Simulation summary

| formula | space group | system | theory | average volume per atom [Å^3/atom] | lab value |
|---|---|---|---|---|---|
| V₁.₇₅Ga₀.₂₅O₃ | C2/c | random solid solution | r2SCAN+U | 10 | - |
| PdSeO₄ | C2/c | - | r2SCAN | 15 | - |
| NiTiTe₂ | Pmna | - | r2SCAN+rVV10 | 23 | - |
| Pb0.867Ru0.133Te | Fm-3m | random alloy | r2SCAN+rVV10 | 32 | - |
| Ca3CuIrO6 | C2/c | - | r2SCAN | 12 | volume 12.33 Å³/atom (diffraction) |
| Ag₃PuBr₈ | R3̄m | - | r2SCAN+rVV10 | 29 | - |
| Ti₀.₂₅Zr₀.₇₅B₂ | P6/mmm | random solid solution | r2SCAN | 10 | - |
| VOSe | P3m1 | - | r2SCAN+rVV10 | 16 | - |
| V₅Al₂C₃ | R3̄m | - | r2SCAN | 11 | - |
| BaTi₀.₇₆₂Sn₀.₂₃₈O₃ | Pm3̄m | random solid solution | r2SCAN | 13 | - |
| Y₁.₅Gd₀.₅O₃ | Ia3̄ | random solid solution | r2SCAN | 15 | - |
| TiSe5 | Cmcm | - | r2SCAN+rVV10 | 24 | - |